Simulation summary

| Formula | Symmetry | System | lab value | Theory | Remark | Result |
|---|---|---|---|---|---|---|
| NbWSe4 | P-6m2 | As substituting for Se (next to 3 Nb), 1 in 16 | - | PBE+D3(BJ) | - | a-axis lattice constant 3.341 Å; cell length c 12.64 Å; doped-site bond distance d$_{avg}$, averaged over the 3 nearest neighbours 2.591 Å; ΔV$_{atom}$/V$_{atom}$ -0.601 % |
| Ti$_2$NbAl$_9$ | C2/m | tin substituting for aluminum (Sn$_\text{Al}$) (site 1 of 4), 1/18 substitution | - | optB88-vdW | doubtful: it includes the strain energy of another functional's geometry | substitution energy 1.2 eV |
| SnSTe | P3m1 | sheet, 1 layer | - | r2SCAN+D3(BJ) | doubtful | workfunction 4.8 eV |
| WMo$_2$Si$_6$ | - | (001) slab, approximately 10 Å in thickness, {100}-oriented with respect to the parent tetragonal axes | - | DFT (PBEsol) | - | workfunction 4.8 eV |
| TiNbC$_2$ | R$\bar{3}$m | - | - | DFT (PBE) | - | average volume per atom 11 Å³ per atom |
| TaWSe$_4$ | - | antimony substituting for tantalum (Sb$_\text{Ta}$) in a sheet, 1/6 substitution | - | r2SCAN meta-GGA | - | density of states N(E) averaged over approximately E$_F$ ± 0.4 eV 0.287 states/eV per atom |
| TiNbCN | R3m | (11-20) surface, 4.6 Å film | - | DFT (PBEsol) | - | density of states N(E) averaged over approximately E$_F$ ± 0.2 eV 0.468 states/eV per atom |
| (11$\bar{2}$0) WC-type NbN surface | P$\bar{6}$m2 | 5.9 Å thick film | NbN (phase not stated): work function = 3.92 eV | DFT-LDA | - | workfunction 3.9 eV |
| ZrTi2N3 | I4/mmm | Hf substituting for Zr, 1 in 5 | - | SCAN | - | density of states N(E) averaged over approximately E$_F$ ± 0.4 eV 0.384 states/eV per atom |
| (001) tetragonal WSi$_2$ surface | I4/mmm | 15.7 Å thick film | - | DFT (PBEsol) | doubtful: it includes the strain energy of another functional's geometry | surface energy γ 2.8 J m⁻² |
| ordered Ga$_{0.5}$Al$_{1.5}$O$_3$ | R3 | tin substituting for aluminum (Sn$_\text{Al}$) (site 1 of 3), 1/12 substitution | - | DFT (PBE) | doubtful: it includes the strain energy of another functional's geometry | substitution energy 7.0 eV |
| Zr | - | (111) slab, ca. 10 Å thick | - | PW91 | - | workfunction 4.5 eV |
| ScGe | Cmcm | - | - | DFT (PBE) | - | density of states N(E) averaged over approximately E$_F$ ± 0.2 eV 0.504 states/eV per atom; average electron speed at the Fermi level 4.403 10⁵ m/s |
| VS2 | P-3m1 | sheet, 1 layer | - | DFT-LDA | - | workfunction 5.7 eV |
| GeSSe | P3m1 | isolated sheet, 3 monolayers | - | PBE+D3(BJ) | - | mean nearest-neighbor separation 2.478 Å; z$_{max}$ − z$_{min}$ of the atomic positions 14.62 Å; average layer spacing d$_{avg}$ 5.849 Å |
| Lu2TaNbO8 | P2 | N substituting for O (site 2 of 4), 1 in 16 | - | SevenNet-l3i5+D3(BJ) (machine-learned potential) | - | substitution energy 5.0 eV |
| (010) ordered Hf$_{0.5}$Ti$_{0.5}$O$_2$ surface | P2$_1$2$_1$2 | 5.1 Å thick film | - | rev-vdW-DF2 | - | theoretical min. direct gap 2.910 eV |
| ordered Sc$_{0.5}$In$_{0.5}$N | I4$_1$/amd | - | - | MACE-MPA-0 (machine-learned potential) | - | G$_H$ 106.0 GPa; isotropic Young's modulus in the Voigt–Reuss–Hill (VRH) scheme 266.5 GPa; C$_{11}$ 302.5 GPa; C$_{12}$ 113.5 GPa; C$_{13}$ 131.5 GPa; C$_{33}$ 288.6 GPa |
| Ta4SeS | P4mm | - | - | PET-MAD-S 1.6 (machine-learned potential) | - | average volume per atom 18 Å³ per atom |
| ReNCl$_4$ | I4 | neutral missing nitrogen atom (v$_\text{N}$), supercell of 24 atoms | - | rev-vdW-DF2 | - | mean outward relaxation of the nearest neighbours around the defect 0.503 Å; maximum host-atom displacement 0.503 Å |
| ordered PtS$_{0.8}$Se$_{1.2}$ | P1 | neutral missing platinum atom (v$_\text{Pt}$) (site 2 of 5), supercell of 30 atoms | - | optB88-vdW | - | density of states N(E) averaged over approximately E$_F$ ± 0.4 eV 0.328 states/eV per atom |
| Ba2LaNbO6 | C2/m | - | volume = 15.61 Å³/atom (300 K, diffraction) | PET-OMAD-S (machine-learned potential) | - | average volume per atom 16 Å³ per atom |
| ordered Ge$_{0.25}$Si$_{0.75}$ | Pmma | - | - | r2SCAN meta-GGA | - | a-axis lattice constant 3.884 Å; lattice parameter b 3.884 Å; cell length c 10.97 Å |
| SiO$_2$ | - | (0001) slab, ca. 7 Å thick | - | rSCAN | - | E$_{vac}$ − E$_{CBM}$ 4.7 eV |
| ordered Zn$_{0.5}$Hg$_{0.5}$Se$_{0.5}$Te$_{0.5}$ | Pmm2 | neutral missing selenium atom (v$_\text{Se}$), 32-atom supercell at +0.5% (100) epitaxial strain, {100} in tetragonal indexing | - | DFT (PBE) | - | mean outward relaxation of the nearest neighbours around the defect -0.040 Å; maximum host-atom displacement 0.843 Å |
| ordered Hf$_{0.5}$Zr$_{0.5}$C | R$\bar{3}$m | neutral hafnium antisite on the zirconium site (Hf$_\text{Zr}$), 28-atom cell, μ$_i$ = μ$_i$(pure element) | - | DFT (PBE) | - | formation enthalpy -0.1 eV |
| In2GaSb3Te9 | - | sheet | - | DFT-LDA | doubtful: the cell and its end members may not have kept one structure | enthalpy of mixing from the two-dimensional end members InSbTe$_3$ and GaSbTe$_3$ of the same structure type 0.908 meV per atom |
| (11$\bar{2}$0) ordered Mg$_{0.5}$Cd$_{0.5}$Te surface | P3m1 | 4.6 Å thick film | - | DFT (PBEsol) | - | theoretical min. direct gap 2.613 eV |
| (11$\bar{2}$0) anti-CdCl2-type Cs$_2$O surface | - | 10.3 Å thick film | - | SCAN | doubtful: it includes the strain energy of another functional's geometry | surface energy γ 0.2 J m⁻² |
| NbMoS$_4$ | Cm | isolated sheet, 2 monolayers | - | PBE+D3(BJ) | - | workfunction 6.1 eV |
| Hf$_2$Si$_2$PI | P4mm | neutral missing hafnium atom (v$_\text{Hf}$) (next to 4 I and 4 Si), supercell of 24 atoms | - | DFT (PBE) | - | density of states N(E) averaged over approximately E$_F$ ± 0.4 eV 0.319 states/eV per atom |
| Zr$_3$NbMo$_2$N$_6$ | Cm | - | - | MACE-MPA-0 (machine-learned potential) | - | formation energy per atom -1.0 eV per atom |